Computed values

Formula, Space group, Case, observed, Functional, Remark, Result
InCu2BTe2Se2, P1, -, -, GGA-PBEsol, -, softest optical mode frequency at q = 0 (negative if unstable) 54.46 cm-1
Ba2MnZn2P2O2, I4/mmm, -, -, PBEsol+DMFT, -, maximum long-time d-shell magnetic moment in the paramagnetic phase 4.684 μ_B; max. d-shell μ_inst 4.715 μ_B
PtRh2Zn, I4/mmm, -, -, MACE-MPA-0 (machine-learned potential), -, volume per atom 14.3 Å^3/atom
L12 Cu3Al, Pm-3m, -, -, GGA-PBEsol, -, bulk modulus K 155 GPa
NaIBr2, C2/m, -, -, PET-OMat-S (machine-learned potential), -, volume per atom 39.7 Å^3/atom
CaSr2I6, P-62m, -, -, r2SCAN+D3(BJ)-ATM, doubtful, directional harmonic mean hole mass ⟨1/mh*⟩⁻¹ 0.853 m_e
ordered PdNi2Zn0.5Cd2.5, I4/mmm, pressure: 3 GPa, -, PET-OMAD-S (machine-learned potential), -, volume per atom 14.3 Å^3/atom
ordered MgSb0.5As1.5, C2, -, -, SevenNet-0 (machine-learned potential), -, ΔHf -0.27 eV per atom
YSc2N3, Immm, -, -, LDA, without LO-TO splitting, maximum zone-center phonon frequency (no LO-TO splitting) 562 cm-1
AlGa2N3, Imm2, ε_biax = +2% in the (001) plane, "AlGa2N3 (alloy, P63mc): band gap = 4.09 eV (film, photoluminescence peak)", HSE, -, calculated energy band gap 3.60 eV
SnBi4Se7, P-3m1, on the lattice of SnBi4S7, -, r2SCAN+rVV10, -, average nearest-neighbor distance ⟨dNN⟩ 2.848 Å; d_avg (Se site to first-shell neighbours) 2.908 Å
AgSnSb, F-43m, +1.5% uniaxial strain along [001], -, r²SCAN, -, calculated energy band gap 0.00 eV
ordered Zn0.25Cd0.75S, P-43m, -, -, GGA-PBEsol, doubtful, "orientationally averaged electronic relative permittivity εr,∞ 6.359; long-wavelength refractive index n∞ averaged over polarisation directions 2.522"
ordered NiGa0.5Al0.5, Fm-3m, -, -, PET-OMat-S (machine-learned potential), -, volume per atom 12.1 Å^3/atom
La2CdCu, Pm, on the lattice of La2AuCu, -, HSE, -, calculated energy band gap 0.00 eV
B3N2P, I-4m2, -2.4% [110] uniaxial strain, -, GAM, -, volume per atom 7.6 Å^3/atom
CaAgInSi2, I-4m2, -, -, MACE-MPA-0 (machine-learned potential), -, C44 8.09 GPa; Voigt-Reuss-Hill Poisson ratio ν_VRH 0.389; longitudinal sound velocity vl (polycrystalline) 3.956 km s⁻¹; shear sound speed (polycrystalline) 1.688 km s⁻¹; elastic Debye temperature θD 206.3 K
Cs2Bi2O5, P1, -0.75% uniaxial strain along [100], -, r²SCAN, -, volume per atom 22.8 Å^3/atom
InAgTe2, C2/m, -, InAgTe2 (I-42d): band gap = 0.96 eV, HSE, -, calculated energy band gap 0.00 eV
ordered Cd0.25Mg0.75S0.5Te0.5, Pm, ε_biax = +1.5% in the (001) plane, -, r²SCAN, -, static dielectric constant 8.2
LaH2Br, R-3m, pressure: 1.5 GPa, -, HSE06+D3, -, volume per atom 17.8 Å^3/atom
SnPbSe2, P4/mmm, ε_biax = -1.6% in the (001) plane, -, LDA, -, calculated energy band gap 0.00 eV
ZrSr6O8, Fm-3m, +3% [111] uniaxial strain, -, r²SCAN, without LO-TO splitting, maximum zone-center phonon frequency (no LO-TO splitting) 566 cm-1
BaCdAu2Zn, F222, -, -, HSE, -, softest optical mode frequency at q = 0 (negative if unstable) 48.27 cm-1
SrCaRh4Sn4, Cmmm, -1.5% uniaxial strain along [001], -, PET-OMAD-S (machine-learned potential), without LO-TO splitting, maximum zone-center phonon frequency (no LO-TO splitting) 237 cm-1
Cr2SiMoC4, P3m1, -, -, r²SCAN, without LO-TO splitting, maximum zone-center phonon frequency (no LO-TO splitting) 757 cm-1
LiCoBr4, I-4, -, -, LDA, -, magnetization M 0.00 μB/atom
ScNaSSe, P3m1, -, -, GGA-PBEsol, -, softest optical mode frequency at q = 0 (negative if unstable) 103.4 cm-1
SnCd3Se4, I-42m, -2% [100] uniaxial strain, -, HSEsol, -, volume per atom 30.0 Å^3/atom
Nb4Al3, P6/mmm, -, -, HSEsol, -, calculated energy band gap 0.00 eV
TiTaCu2, Pmmm, -, -, LDA, -, volume per atom 13.6 Å^3/atom
m-HfO2, -, ε_biax = +1% in the (010) plane, unstrained HfO2 (P21/c): volume = 11.53 Å³/atom (diffraction), GGA-PBEsol, -, volume per atom 11.4 Å^3/atom